zincblende magnesium telluride by B3PW91 → calculated band gap Eg 3.7 eV [lab value: band gap 3.6 eV]
ReOF4 [C2/c] by BEEF-vdW → atomic volume 16 Å³ per atom [lab value: volume 14.83 Å³/atom (diffraction)]
Mg1 Se5 Te2 Zn6 [R3m] by SCAN+rVV10 (remark: doubtful: it includes the strain energy of another functional's geometry) → ΔHf -0.7 eV/atom
SrAl2O4 [P21], -1.5% biaxial strain in the (100) plane by rigid-ion Morse (force field) → atomic volume 13 Å³ per atom [lab value: unstrained SrAl2O4 (P21): volume 13.71 Å³/atom (diffraction)]
C4 Hf1 Si4 Sn1 [Cm], +3% biaxial strain parallel to (001), zero out-of-plane strain by r2SCAN → strain energy 26.00 meV/atom, half-trace of the in-plane stress tensor (compression negative) 9.479 GPa
scandium hafnium carbide (Sc5Hf3C8) [R-3m], in the unit cell of Sc5Hf3N8 by HSE06 → calculated band gap Eg 0.0 eV
B1 Ga1 In2 N1 P3 [P1], +2% biaxial strain parallel to (010), zero out-of-plane strain by GW (G₀W₀@r2SCAN) → calculated band gap Eg 0.6 eV
Mn4Co8ZnIn3 [Pm-3m], +1% biaxial strain in the (110) plane, other dimensions held by r2SCAN → calculated band gap Eg 0.0 eV